First-principles data

PBEsol predicts that rhombohedral Cd2PI in R3m (-0.75% (0001) biaxial strain) (remark: doubtful: the gap is so narrow that the bands may be crossed or inverted) has a theoretical min. direct gap of 0.029 eV.
r2SCAN gives hexagonal TiWN2 in P-6m2 (+2% (0001) biaxial strain) (remark: doubtful: the average over energy may be far from the value at the Fermi level itself, and can even change the other way) a DOS within ~0.2 eV of EF of 0.438 states/eV per atom.
SevenNet-0 (machine-learned potential) gives orthorhombic Pb3HfNb2O9 in Cmmm (remark: without LO-TO splitting) a highest optical phonon frequency at Γ of 637 cm⁻¹.
PBE predicts that IrPtSi2 in Pmn21 has a V/N of 15 A^3/atom.
r2SCAN gives rhombohedral LiBiO3 in R-3c (P = 2.5 GPa) an electron band mass of 0.56 m₀.
PBE gives trigonal S in P3_121 (remark: doubtful: it relaxed to a cell whose proportions differ from the given one's by over 8%) an elastic constant C33 of 93.57 GPa, an elastic constant C44 of 0.99 GPa and a Poisson's ratio (Hill) of 0.255. Measurements on S (amorphous, glassy) find a Poisson's ratio of 0.379 (273 K).
CHGNet 0.3.0 (machine-learned potential) predicts that PdTe2 in P-3m1 (+1.2% biaxial strain in the (0001) plane) has a ΔE vs. the undeformed cell of 0.367 meV per atom and a mean in-plane normal stress in the tension-positive convention of 0.252 GPa.
PET-OMat-S (machine-learned potential) predicts that rocksalt LaAs has a V/N of 30 A^3/atom. In the lab, LaAs (Fm-3m) shows a volume of 29.09 Å³/atom (diffraction).
PBEsol predicts that a sheet of ScSb3SeTe5 (remark: doubtful) has an electron affinity (EA) of 4.5 eV.
PBE gives trigonal InAlPSb in P3m1 a V/N of 28 A^3/atom.
PBE predicts that cubic PbSrTi2O6 in Fm-3m has a theoretical min. direct gap of 1.883 eV.
HSE06@PBE gives InAl3P4 in Pm (at 1.5 GPa) a theoretical electronic band gap of 2.2 eV.